NaBaBi (Pnma), temperature: 300
functional: Boltzmann equation in PET-MAD, on a structure that the potential relaxed and DFT didn't
share of the lattice thermal conductivity that is tunnelling between modes at 300 K by the Boltzmann equation in a learned potential: 5.86 %
share of the heat-carrying phonons' scattering that is by four-phonon collisions at 300 K by the Boltzmann equation in a learned potential: 16.0 %
free path beyond which half of the heat is carried at 300 K by the Boltzmann equation in a learned potential: 15.0 nm
lattice thermal conductivity along a at 300 K by the Boltzmann equation in a learned potential: 1.39 W/(m K)
lattice thermal conductivity along b at 300 K by the Boltzmann equation in a learned potential: 1.41 W/(m K)
lattice thermal conductivity along c at 300 K by the Boltzmann equation in a learned potential: 0.99 W/(m K)

Cu3TaTe3S (R3m), temperature: 300
functional: Boltzmann equation in PET-MAD, on a structure that the potential relaxed and DFT didn't
share of the lattice thermal conductivity that is tunnelling between modes at 300 K by the Boltzmann equation in a learned potential: 0.95 %
share of the heat-carrying phonons' scattering that is by four-phonon collisions at 300 K by the Boltzmann equation in a learned potential: 11.8 %
free path beyond which half of the heat is carried at 300 K by the Boltzmann equation in a learned potential: 117.2 nm
lattice thermal conductivity along a at 300 K by the Boltzmann equation in a learned potential: 5.00 W/(m K)
lattice thermal conductivity along b at 300 K by the Boltzmann equation in a learned potential: 5.00 W/(m K)
lattice thermal conductivity along c at 300 K by the Boltzmann equation in a learned potential: 5.06 W/(m K)

CuHgGe2O6 (P21/c), temperature: 300
functional: Boltzmann equation in PET-OMat, on a structure that the potential relaxed and DFT didn't
share of the lattice thermal conductivity that is tunnelling between modes at 300 K by the Boltzmann equation in a learned potential: 38.22 %
share of the heat-carrying phonons' scattering that is by four-phonon collisions at 300 K by the Boltzmann equation in a learned potential: 11.4 %
free path beyond which half of the heat is carried at 300 K by the Boltzmann equation in a learned potential: 7.4 nm
lattice thermal conductivity along a at 300 K by the Boltzmann equation in a learned potential: 0.90 W/(m K)
lattice thermal conductivity along b at 300 K by the Boltzmann equation in a learned potential: 1.01 W/(m K)
lattice thermal conductivity along c at 300 K by the Boltzmann equation in a learned potential: 1.47 W/(m K)

LaY<sub>4</sub>NbWMoO<sub>16</sub> (P-1), temperature: 300
functional: Boltzmann equation in PET-MAD, on a structure that the potential relaxed and DFT didn't
share of the lattice thermal conductivity that is tunnelling between modes at 300 K by the Boltzmann equation in a learned potential: 30.00 %
share of the heat-carrying phonons' scattering that is by four-phonon collisions at 300 K by the Boltzmann equation in a learned potential: 3.0 %
free path beyond which half of the heat is carried at 300 K by the Boltzmann equation in a learned potential: 8.7 nm
lattice thermal conductivity along a at 300 K by the Boltzmann equation in a learned potential: 1.95 W/(m K)
lattice thermal conductivity along b at 300 K by the Boltzmann equation in a learned potential: 1.85 W/(m K)
lattice thermal conductivity along c at 300 K by the Boltzmann equation in a learned potential: 2.35 W/(m K)

KNiAlP<sub>2</sub>O<sub>8</sub> (R3), temperature: 300
functional: Boltzmann equation in PET-OMat, on a structure that the potential relaxed and DFT didn't
share of the lattice thermal conductivity that is tunnelling between modes at 300 K by the Boltzmann equation in a learned potential: 17.61 %
share of the heat-carrying phonons' scattering that is by four-phonon collisions at 300 K by the Boltzmann equation in a learned potential: 11.0 %
free path beyond which half of the heat is carried at 300 K by the Boltzmann equation in a learned potential: 4.0 nm
lattice thermal conductivity along a at 300 K by the Boltzmann equation in a learned potential: 2.43 W/(m K)
lattice thermal conductivity along b at 300 K by the Boltzmann equation in a learned potential: 2.43 W/(m K)
lattice thermal conductivity along c at 300 K by the Boltzmann equation in a learned potential: 0.42 W/(m K)

NaF (P6<sub>3</sub>/mmc), temperature: 300
functional: Boltzmann equation in PET-MAD, on a structure that the potential relaxed and DFT didn't
share of the lattice thermal conductivity that is tunnelling between modes at 300 K by the Boltzmann equation in a learned potential: 4.02 %
share of the heat-carrying phonons' scattering that is by four-phonon collisions at 300 K by the Boltzmann equation in a learned potential: 25.0 %
free path beyond which half of the heat is carried at 300 K by the Boltzmann equation in a learned potential: 10.0 nm
lattice thermal conductivity along a at 300 K by the Boltzmann equation in a learned potential: 9.44 W/(m K)
lattice thermal conductivity along b at 300 K by the Boltzmann equation in a learned potential: 9.44 W/(m K)
lattice thermal conductivity along c at 300 K by the Boltzmann equation in a learned potential: 8.58 W/(m K)
expt.: NaF (Fm-3m): thermal conductivity = 10.5 W/(m K) (273 K, sample pressed at 8000 atm); NaF (cubic, Fm-3m): thermal conductivity = 22 W/(m K) (single crystal, 250 K)

KYMg<sub>4</sub>Se<sub>6</sub> (P-3m1), temperature: 300
functional: Boltzmann equation in PET-MAD, on a structure that the potential relaxed and DFT didn't
share of the lattice thermal conductivity that is tunnelling between modes at 300 K by the Boltzmann equation in a learned potential: 2.00 %
share of the heat-carrying phonons' scattering that is by four-phonon collisions at 300 K by the Boltzmann equation in a learned potential: 12.0 %
free path beyond which half of the heat is carried at 300 K by the Boltzmann equation in a learned potential: 34.2 nm
lattice thermal conductivity along a at 300 K by the Boltzmann equation in a learned potential: 8.99 W/(m K)
lattice thermal conductivity along b at 300 K by the Boltzmann equation in a learned potential: 8.99 W/(m K)
lattice thermal conductivity along c at 300 K by the Boltzmann equation in a learned potential: 2.43 W/(m K)

Ge<sub>2</sub>Si<sub>4</sub>As (P-3m1), temperature: 300
functional: Boltzmann equation in PET-MAD, on a structure that the potential relaxed and DFT didn't
share of the lattice thermal conductivity that is tunnelling between modes at 300 K by the Boltzmann equation in a learned potential: 0.40 %
share of the heat-carrying phonons' scattering that is by four-phonon collisions at 300 K by the Boltzmann equation in a learned potential: 6.1 %
free path beyond which half of the heat is carried at 300 K by the Boltzmann equation in a learned potential: 96.2 nm
lattice thermal conductivity along a at 300 K by the Boltzmann equation in a learned potential: 43.04 W/(m K)
lattice thermal conductivity along b at 300 K by the Boltzmann equation in a learned potential: 43.04 W/(m K)
lattice thermal conductivity along c at 300 K by the Boltzmann equation in a learned potential: 2.71 W/(m K)

BeAl2O4 (Fd-3m), temperature: 300
functional: Boltzmann equation in PET-MAD, on a structure that the potential relaxed and DFT didn't
share of the lattice thermal conductivity that is tunnelling between modes at 300 K by the Boltzmann equation in a learned potential: 2.61 %
share of the heat-carrying phonons' scattering that is by four-phonon collisions at 300 K by the Boltzmann equation in a learned potential: 2.9 %
free path beyond which half of the heat is carried at 300 K by the Boltzmann equation in a learned potential: 59.3 nm
lattice thermal conductivity along a at 300 K by the Boltzmann equation in a learned potential: 41.67 W/(m K)
lattice thermal conductivity along b at 300 K by the Boltzmann equation in a learned potential: 41.67 W/(m K)
lattice thermal conductivity along c at 300 K by the Boltzmann equation in a learned potential: 41.67 W/(m K)
expt.: BeAl2O4 (Pnma): thermal conductivity = 23 W/(m K) (single crystal, undoped); BeAl2O4 (alexandrite, Pnma): thermal conductivity = 0.23 W/(cm K), or 23 W/(m K) (300 K)

CaAlON (P3m1), temperature: 300
functional: Boltzmann equation in PET-MAD, on a structure that the potential relaxed and DFT didn't
share of the lattice thermal conductivity that is tunnelling between modes at 300 K by the Boltzmann equation in a learned potential: 1.00 %
share of the heat-carrying phonons' scattering that is by four-phonon collisions at 300 K by the Boltzmann equation in a learned potential: 3.0 %
free path beyond which half of the heat is carried at 300 K by the Boltzmann equation in a learned potential: 39.4 nm
lattice thermal conductivity along a at 300 K by the Boltzmann equation in a learned potential: 31.66 W/(m K)
lattice thermal conductivity along b at 300 K by the Boltzmann equation in a learned potential: 31.66 W/(m K)
lattice thermal conductivity along c at 300 K by the Boltzmann equation in a learned potential: 28.79 W/(m K)

Zn3SnSiAs4Se (Imm2), temperature: 300
functional: Boltzmann equation in PET-MAD, on a structure that the potential relaxed and DFT didn't
share of the lattice thermal conductivity that is tunnelling between modes at 300 K by the Boltzmann equation in a learned potential: 0.65 %
share of the heat-carrying phonons' scattering that is by four-phonon collisions at 300 K by the Boltzmann equation in a learned potential: 10.4 %
free path beyond which half of the heat is carried at 300 K by the Boltzmann equation in a learned potential: 129.4 nm
lattice thermal conductivity along a at 300 K by the Boltzmann equation in a learned potential: 16.56 W/(m K)
lattice thermal conductivity along b at 300 K by the Boltzmann equation in a learned potential: 17.05 W/(m K)
lattice thermal conductivity along c at 300 K by the Boltzmann equation in a learned potential: 9.16 W/(m K)

LiCuIn<sub>2</sub>Te<sub>4</sub> (I-4), temperature: 300
functional: Boltzmann equation in PET-MAD, on a structure that the potential relaxed and DFT didn't
share of the lattice thermal conductivity that is tunnelling between modes at 300 K by the Boltzmann equation in a learned potential: 0.76 %
share of the heat-carrying phonons' scattering that is by four-phonon collisions at 300 K by the Boltzmann equation in a learned potential: 18.6 %
free path beyond which half of the heat is carried at 300 K by the Boltzmann equation in a learned potential: 169.4 nm
lattice thermal conductivity along a at 300 K by the Boltzmann equation in a learned potential: 6.37 W/(m K)
lattice thermal conductivity along b at 300 K by the Boltzmann equation in a learned potential: 6.37 W/(m K)
lattice thermal conductivity along c at 300 K by the Boltzmann equation in a learned potential: 6.76 W/(m K)

Zn<sub>2</sub>NI (Pna2<sub>1</sub>), temperature: 300
functional: Boltzmann equation in PET-MAD, on a structure that the potential relaxed and DFT didn't
share of the lattice thermal conductivity that is tunnelling between modes at 300 K by the Boltzmann equation in a learned potential: 20.85 %
share of the heat-carrying phonons' scattering that is by four-phonon collisions at 300 K by the Boltzmann equation in a learned potential: 19.5 %
free path beyond which half of the heat is carried at 300 K by the Boltzmann equation in a learned potential: 6.2 nm
lattice thermal conductivity along a at 300 K by the Boltzmann equation in a learned potential: 1.44 W/(m K)
lattice thermal conductivity along b at 300 K by the Boltzmann equation in a learned potential: 1.25 W/(m K)
lattice thermal conductivity along c at 300 K by the Boltzmann equation in a learned potential: 1.62 W/(m K)

CrBO<sub>3</sub> (R-3c), temperature: 300
functional: Boltzmann equation in PET-OMat, on a structure that the potential relaxed and DFT didn't
share of the lattice thermal conductivity that is tunnelling between modes at 300 K by the Boltzmann equation in a learned potential: 0.90 %
share of the heat-carrying phonons' scattering that is by four-phonon collisions at 300 K by the Boltzmann equation in a learned potential: 3.5 %
free path beyond which half of the heat is carried at 300 K by the Boltzmann equation in a learned potential: 81.0 nm
lattice thermal conductivity along a at 300 K by the Boltzmann equation in a learned potential: 49.57 W/(m K)
lattice thermal conductivity along b at 300 K by the Boltzmann equation in a learned potential: 49.57 W/(m K)
lattice thermal conductivity along c at 300 K by the Boltzmann equation in a learned potential: 48.39 W/(m K)

Ba<sub>2</sub>Sr<sub>2</sub>AlAsO<sub>8</sub> (Pc), temperature: 300
functional: Boltzmann equation in PET-MAD, on a structure that the potential relaxed and DFT didn't
share of the lattice thermal conductivity that is tunnelling between modes at 300 K by the Boltzmann equation in a learned potential: 47.45 %
share of the heat-carrying phonons' scattering that is by four-phonon collisions at 300 K by the Boltzmann equation in a learned potential: 16.0 %
free path beyond which half of the heat is carried at 300 K by the Boltzmann equation in a learned potential: 3.5 nm
lattice thermal conductivity along b at 300 K by the Boltzmann equation in a learned potential: 0.97 W/(m K)
lattice thermal conductivity along c at 300 K by the Boltzmann equation in a learned potential: 0.78 W/(m K)

HfSiO<sub>4</sub> (I4<sub>1</sub>/amd), temperature: 300
functional: Boltzmann equation in PET-MAD, on a structure that the potential relaxed and DFT didn't
share of the lattice thermal conductivity that is tunnelling between modes at 300 K by the Boltzmann equation in a learned potential: 1.86 %
share of the heat-carrying phonons' scattering that is by four-phonon collisions at 300 K by the Boltzmann equation in a learned potential: 3.9 %
free path beyond which half of the heat is carried at 300 K by the Boltzmann equation in a learned potential: 87.3 nm
lattice thermal conductivity along a at 300 K by the Boltzmann equation in a learned potential: 18.69 W/(m K)
lattice thermal conductivity along b at 300 K by the Boltzmann equation in a learned potential: 18.69 W/(m K)
lattice thermal conductivity along c at 300 K by the Boltzmann equation in a learned potential: 26.62 W/(m K)
expt.: thermal conductivity = 13.3 W/(m K) (polycrystal, 97.6% dense, 303 K, laser flash and hot disk), thermal conductivity = 11 W/(m K) (polycrystal, 295 K)